MgCd2SeTe2 [P3m1], -1.6% uniaxial strain along [1-100] / DFT (PBEsol) (remark: without LO-TO splitting) / highest phonon wavenumber at q = 0 (without LO–TO splitting): 247 1/cm
CuCoNi [I4mm] / PET-OMat-S (machine-learned potential) / arithmetic mean of the Voigt and Reuss shear moduli: 77.25 GPa / VRH-averaged elastic modulus E: 202.0 GPa / C11: 306.9 GPa / C12: 79.32 GPa / C13: 143.4 GPa / C33: 228.9 GPa
rhombohedral lanthanum gallate [R-3c] / DFT-LDA / ΔH_f: -3.11 eV atom⁻¹
Sn3SeTe2 [P-3m1], on the lattice of Ge3SeTe2 / r2SCAN meta-GGA / average nearest-neighbor distance: 2.903 Å / average Sn-site bond length (6 nearest neighbors): 2.927 Å
ordered PbGe0.5Sn0.5 [P3m1] / PW91 / density of states N(E) averaged over approximately E_F ± 0.2 eV: 0.310 states/eV per atom / average band velocity magnitude at E_F: 3.924 10⁵ m/s
orthorhombic nickel germanide, +2.4% uniaxial strain along [100] / MACE-MPA-0 (machine-learned potential) / mean atomic volume: 13.8 Å3/atom; vs experimental value: unstrained NiGe (Pnma): volume = 13.40 Å³/atom (diffraction)
MgCd2Cu2HgO6 [Cm] / DFT (PBEsol) / net magnetic moment μ: 0.15 μ_B/atom
ordered Hf0.5Zr0.25Ti0.25O2 [Pmm2], at 3 GPa / r2SCAN meta-GGA / unit-cell parameter a: 3.515 Å / unit-cell edge length b: 7.043 Å / unit cell dimension c: 5.158 Å / density: 8.116 g/cm3 / average nearest-neighbor distance: 1.991 Å / shortest Ti–X distance (X in the first shell): 1.922 Å
ordered GaAs0.4Sb0.6 [R3m], +3% uniaxial strain along [0001] / PET-OMAD-S (machine-learned potential) / strain energy: 6.818 meV/atom / uniaxial stress (tension positive): 2.753 GPa
beta-Si3N4 [P63/m], at 15 GPa / DFT (PBEsol) / CBM effective mass: 0.49 mₑ; vs experimental value: Si3N4 (amorphous): electron mass = 0.5 m_e (film, approximate value)
Ga3Al3P2As4 [P3m1] / GLLB-SC / m_h* (harmonic average over directions): 0.241 mₑ
GaInN2 [R-3m], -1.2% biaxial strain in the (0001) plane / DFT (PBEsol) / strain energy: 4.756 meV/atom / direction-averaged in-plane stress σ_ip (positive for tension): -5.722 GPa
niobium carbide [P63/mmc], on the lattice of NbN / DFT (PBEsol) / density of states N(E) averaged over approximately E_F ± 0.2 eV: 0.225 states/eV per atom
PbGeSi14 [P-42m] / PET-OMAD-S (machine-learned potential) / wavenumber of the lowest-lying optical phonon at the Brillouin zone centre (negative if imaginary): 58.23 1/cm
HgZnNCl [P3m1] / PBE+D3(BJ) (remark: without LO-TO splitting) / highest phonon wavenumber at q = 0 (without LO–TO splitting): 562 1/cm
Ru5Cu2Al3 [P2/m], at 20 GPa / DFT (PBE) / density of states N(E) averaged over approximately E_F ± 0.2 eV: 0.932 states/eV per atom
ordered GaTe0.5Se0.5 [P3m1], +2.4% biaxial strain in the (0001) plane, other dimensions held / PBE+D3(BJ) / strain energy: 8.545 meV/atom / direction-averaged in-plane stress σ_ip (positive for tension): 2.142 GPa
CoCrS2Br2, two-dimensional crystal / optB88-vdW / net magnetic moment μ: 0.50 μ_B/atom
Li2TiMoO6 [R3] / DFT (PBEsol) / mean atomic volume: 10.4 Å3/atom
La4B2N5 [C2/m], -0.8% uniaxial strain along [100] / DFT (PBEsol) / density of states N(E) averaged over approximately E_F ± 0.4 eV: 0.142 states/eV per atom / strain energy: 0.674 meV/atom / uniaxial stress (tension positive): -1.831 GPa
ordered Mo0.5W0.5S2, two-dimensional crystal, +3% uniaxial strain in its plane, at right angles to a shortest lattice vector / GFN1-xTB (tight binding) / computed E_g (direct): 1.587 eV
cubic barium titanate [Pm-3m], +1.6% biaxial strain in the (001) plane / rigid-ion Morse (force field) / mean atomic volume: 13.0 Å3/atom; vs experimental value: unstrained BaTiO3 (Pm-3m): volume = 13.14 Å³/atom (298 K, diffraction)
SrTaNb2O6 [Amm2] / DFT (PBE) (remark: doubtful: it includes the strain energy of another functional's geometry) / ΔH_f: -2.31 eV atom⁻¹
Ba10N5ClBr4 [R-3m], +1.5% uniaxial strain along [11-20] / DFT (PBEsol) / strain energy: 0.856 meV/atom / uniaxial stress (tension positive): 0.658 GPa
Zn5In3 [P3m1] / DFT (PBEsol) / density: 7.382 g/cm3 / average nearest-neighbor distance: 2.788 Å / unit-cell parameter a: 3.106 Å / unit cell dimension c: 18.07 Å / average Zn-site bond length (12 nearest neighbors): 2.930 Å
Sb2Se2Te [R-3m], +1% biaxial strain in the (0001) plane / PBE+D3 / mean atomic volume: 29.8 Å3/atom; vs experimental value: unstrained Sb2Se2Te (R3m): volume = 28.79 Å³/atom (diffraction)
KYSn2O6 [Fm-3m] / MACE-MPA-0 (machine-learned potential) (remark: without LO-TO splitting) / highest phonon wavenumber at q = 0 (without LO–TO splitting): 814 1/cm
MoSi2-type Au2Al [I4/mmm] / DFT (PBEsol) / wavenumber of the lowest-lying optical phonon at the Brillouin zone centre (negative if imaginary): 91.56 1/cm
K2TaSbO6 [P4/mmm] / DFT (PBE) / CBM effective mass: 0.22 mₑ
Sn3NiTe4 [R3m], on the lattice of Pt3NiTe4 / rev-vdW-DF2 / average nearest-neighbor distance: 2.718 Å / average Sn-site bond length (6 nearest neighbors): 2.819 Å
Cu2AgSn [Fm-3m] / PET-OMat-S (machine-learned potential) / ΔH_f: 0.05 eV atom⁻¹
BaPbTi2S6 [P4/mmm] / DFT (PBEsol) / density: 4.955 g/cm3 / average nearest-neighbor distance: 2.553 Å / unit-cell parameter a: 4.740 Å / unit cell dimension c: 9.435 Å / average Ba-site bond length (12 nearest neighbors): 3.379 Å